Formula & Space group & System & experimental value & Functional & Remark & Result \\
\hline
rhombohedral Mg2AlGa3O8 & R-3m, no. 166 & - & - & HSE06 & - & ω_max(Γ) of the simulation cell 723.2 1/cm; mixing energy relative to MgAl2O4 and MgGa2O4 in the Fd-3m structure 5.463 meV atom⁻¹ \\
tetragonal YC2 & - & +2% biaxial strain in (001), no Poisson relaxation & - & SOGGA & - & lowest Γ-point phonon frequency excluding acoustic modes (imaginary reported as negative) 313.1 1/cm \\
orthorhombic Sc3GaO & Pmmm, no. 47 & - & - & PBEsol & - & volume per atom 16.3 A^3/atom \\
Hg3STeSe & P21 & - & - & optPBE-vdW & - & formation energy -0.10 eV per atom \\
anatase TiO2 & I41/amd, no. 141 & - & formation enthalpy -224.6 kcal/mol (anatase, 298 K) & RPA@r2SCAN & - & formation energy -3.19 eV per atom \\
SrGeS2 & R-3m & - & - & PBEsol & - & elastic Debye temperature θD 349.9 K \\
tetragonal BeZn2CdSe4 & P-42m, no. 111 & - & - & evGW@r2SCAN & - & computed E_gap 3.04 eV \\
rhombohedral Cs3TlF4 & R3m, no. 160 & (0001)-plane biaxial strain: +2% & - & GW (G₀W₀@r2SCAN) & - & computed minimum direct energy gap 7.324 eV \\
VS2IBr & P-1 & on the lattice of NbS2IBr & - & DD-PBE0+SOC & - & computed minimum direct energy gap 1.908 eV \\
MgAl2O4 spinel & Fd-3m & -1.6% biaxial strain in the (111) plane & unstrained MgAl2O4 (cubic spinel, Fd-3m): highest zone-centre phonon 768 cm⁻¹ (single crystal, confocal Raman) & r2SCAN & without LO-TO splitting & highest optical phonon frequency at Γ 797 1/cm \\
orthorhombic ordered BeTe0.75Se0.25 & Amm2, no. 38 & - & - & HSE06 & - & computed minimum direct energy gap 2.752 eV \\
rhombohedral RbCd2BO3Cl2 & R32, no. 155 & - & - & PBEsol & - & formation energy -1.70 eV per atom \\
trigonal Pt3MoSe2Te6 & P3m1, no. 156 & - & - & LDA & - & N(E) within ~0.4 eV of EF 0.475 states/eV per atom \\
monoclinic Al3GaAs2Sb2 & C2, no. 5 & - & - & MACE-MPA-0 (machine-learned potential) & - & volume per atom 26.4 A^3/atom \\
NaLa2TaO6 & P21/c & - & - & r2SCAN & - & a-axis length 5.692 Å; cell length b 5.974 Å; cell parameter along the c axis 9.883 Å; D_calc 6.912 g/cm3; average nearest-neighbor distance 2.101 Å; β (conventional cell) 124.3 deg \\
tetragonal BaAl2GaSi & I4mm, no. 107 & - & - & r2SCAN & - & N(E) within ~0.4 eV of EF 0.396 states/eV per atom; ω_max(Γ) of the simulation cell 305.9 1/cm \\